DFT (PBE) run on aragonite-type SrCO3(001) surface, 12.7 Å slab finished: average nearest-neighbor distance = 1.549 Å, vertical distance between the film's topmost and bottommost nuclei = 11.32 Å, minimum distance between any two atoms = 1.286 Å
DFT (PBE) run on C54 TiSi2(001) surface (Fddd, no. 70), 6.4 Å slab finished: density of states within about 0.2 eV of the Fermi energy = 0.882 states/eV per atom
DFT (r2SCAN) run on orthorhombic Zr2BaCaO6 (Amm2, no. 38) finished: electron effective mass m* = 0.68 m₀
rVV10 run on hexagonal GaInSSe (P-6m2, no. 187), Pb at the Ga position, x_Pb = 25% finished: ⟨d⟩ from the doped site to its 4 NNs = 2.933 Å, relative change in volume per atom = 2.957 %
DFT (r2SCAN) run on ε-TiO(10-11) surface, 7.1 Å slab (remark: doubtful: it includes the strain energy of another functional's geometry) finished: surface energy σ = 1.74 J/m²
MACE-MPA-0 (machine-learned potential) run on Ga5AlAs6 (P3m1), neutral Ga vacancy (site 2 of 5), 36-atom cell, from the pure elements finished: defect formation enthalpy ΔHf = 2.44 eV
r²SCAN+rVV10 run on CuS2 (Pa-3), (001) surface, 8.6 Å film (remark: doubtful: it includes the strain energy of another functional's geometry) finished: surface energy σ = 0.46 J/m²
DFT (PBEsol) run on chalcopyrite AlAgSe2(110) surface (I-42d, no. 122), 4.2 Å slab finished: CBM depth below vacuum = 3.60 eV
DFT (r2SCAN) run on SnGe3 (P-3m1), (10-10) surface, 10.8 Å film, hydrogen-capped finished: calculated band gap Eg = 0.52 eV
DFT-LDA run on zincblende InN(110) surface, 5.3 Å slab finished: surface energy σ = 1.69 J/m²
DFT-LDA run on rutile SnO2 (P42/mnm), (110) surface, 6.8 Å film finished: surface energy σ = 1.23 J/m²
HSE06@PBE run on rhombohedral LuGaO3 (R3c, no. 161) finished: calculated band gap Eg = 5.36 eV
DFT (r2SCAN) run on tetragonal PbAu8Ge3 (P-4m2, no. 115) (remark: doubtful: the k-mesh, or the interpolation on it, may be too coarse) finished: average nearest-neighbor distance = 2.791 Å, length of lattice vector a = 5.497 Å, lattice constant c = 8.140 Å
DFT (PBE) run on tetragonal Y3LaP4 (I4/mmm, no. 139) finished: density of states within about 0.4 eV of the Fermi energy = 0.123 states/eV per atom
optB88-vdW run on alpha-quartz GeO2(0001) surface, 5.7 Å slab finished: surface energy σ = 1.76 J/m²
hybrid DFT (HSE06) run on Pt2TiZrSe4Te4, 2D sheet (remark: doubtful) finished: ionisation energy = 5.16 eV
DFT (PBE) run on hcp Co (P63/mmc), (0001) surface, 15.8 Å film finished: vacuum work function = 5.03 eV; vs observed: work function = 5.1 eV (hcp, (0001) face, 300 K, photoemission)
DFT (PBEsol) run on HfCoPt6 (P4/mmm), Au substituting for Co, 1 in 4 finished: density of states within about 0.4 eV of the Fermi energy = 0.961 states/eV per atom, spin polarization around the Fermi energy = -8.71 %, total spin magnetic moment of the cell = 3.156 μ_B, maximum local spin moment = 2.175 μ_B
DFT (PBEsol) run on Sn3HfS6Se2, 2D sheet finished: E_mix (reference: Sn2S3Se and Hf2S3Se sheets of the same type) = 46.33 meV/atom
DFT (r2SCAN) run on Si-II(001) surface, 7.2 Å slab (remark: doubtful: it includes the strain energy of another functional's geometry) finished: surface energy σ = 0.97 J/m²; vs observed: Si (Fd-3m): surface energy = 1.23 J/m² ({111} implied)
RPBE run on beta-Sn (I41/amd), (110) surface, 8.2 Å film (remark: doubtful: it includes the strain energy of another functional's geometry) finished: surface energy σ = 0.35 J/m²; vs observed: Sn (I41/amd): mean surface energy = 0.69 J/m²
PET-OMAD-S (machine-learned potential) run on zeta-Fe2N-type W2C(001) surface, 7.8 Å slab finished: surface energy σ = 3.44 J/m²
r²SCANh run on vacancy-ordered double perovskite PtCs2I6 finished: calculated largest gap near EF = 1.138 eV, calculated HOMO-LUMO energy gap ΔEHL = 1.138 eV; vs observed: optical gap = 1.3 eV (powder, UV-vis-NIR with integrating sphere)
RPBE run on Sc2TaNbO8 (Cm) finished: reciprocal of the direction-averaged inverse hole effective mass = 7.248 m₀